When C1 N1 Si2 Ta4 in P3̄m1, #164 is calculated with DFT-LDA, the formation energy is -0.71 eV per atom.
We ran PET-MAD-S 1.6 (machine-learned potential) on ordered Mg₀.₃₇₅Cd₀.₆₂₅S in R3m, #160 and found that its formation energy is -1.14 eV per atom.
We ran TPSS on Li2Cd2PAs in R3m (remark: doubtful: it includes the strain energy of another functional's geometry) and found that its formation energy is -0.46 eV per atom.
When the ruthenium aluminum silicide Ru₃Al₂Si in Cmmm, #65 is calculated with r²SCAN+rVV10, the formation energy is -0.76 eV per atom.
When the Ta-Cu compound TaCu₃ in P4/mmm, #123 is calculated with HSE (remark: doubtful: it includes the strain energy of another functional's geometry), the formation energy is 0.16 eV per atom.
We ran r²SCAN on the rubidium indium tungsten oxide RbInW₂O₈ in P3̄m1, #164 and found that its formation energy is -2.25 eV per atom.
We ran r²SCAN on the Ti-Nb-Ru compound TiNb₃Ru in R3m, #160 and found that its formation energy is -0.21 eV per atom.
We ran r²SCAN on the vanadium silicide V₅Si in Cmmm, #65 and found that its formation energy is -0.28 eV per atom.
When YPd3Al2 in P6/mmm is calculated with r²SCAN, the formation energy is -0.91 eV per atom.
We ran r²SCAN+rVV10 on the Mo-Pt-Ni compound MoPtNi₂ in I4̄m2, #119 and found that its formation energy is -0.17 eV per atom.
When AuCu in Pm-3m is calculated with RPA@r²SCAN, the formation energy is -0.06 eV per atom. Measurements on AuCu (P4/mmm) find a formation enthalpy of -18 kJ/mol, or -0.093 eV/atom (320 K).
When Ca8ZnAg3 in P422 is calculated with GGA-PBEsol, the formation energy is -0.21 eV per atom.